{"compound": "USbS", "space_group": "P4/nmm", "method": "DFT (PBEsol)", "direction-averaged CLTE (PBEsol, full QHA, T = 300 K) [ppm/°C]": 12.5, "PBEsol thermal expansion mode cancellation ratio −α_neg/α_pos at 300 K [%]": 0.0}
{"compound": "MoSrO4", "space_group": "P-4", "method": "PBEsol, fully quasi-harmonic", "direction-averaged CLTE (PBEsol, full QHA, T = 300 K) [ppm/°C]": 15.5, "observed": "MoSrO4 (I41/a): linear thermal expansion coefficient = 11.5 10⁻⁶/K (powder, 298 to 1273 K, high-temperature X-ray diffraction)"}
{"compound": "Pt3Ag3In8Al4", "space_group": "P4/mmm", "method": "DFT (PBEsol)", "direction-averaged CLTE (PBEsol, full QHA, T = 300 K) [ppm/°C]": 16.7, "PBEsol thermal expansion mode cancellation ratio −α_neg/α_pos at 300 K [%]": 0.0}
{"compound": "WSrKCsO5", "space_group": "P4/nmm", "method": "DFT (PBEsol)", "direction-averaged CLTE (PBEsol, full QHA, T = 300 K) [ppm/°C]": 19.3, "PBEsol thermal expansion mode cancellation ratio −α_neg/α_pos at 300 K [%]": 0.0}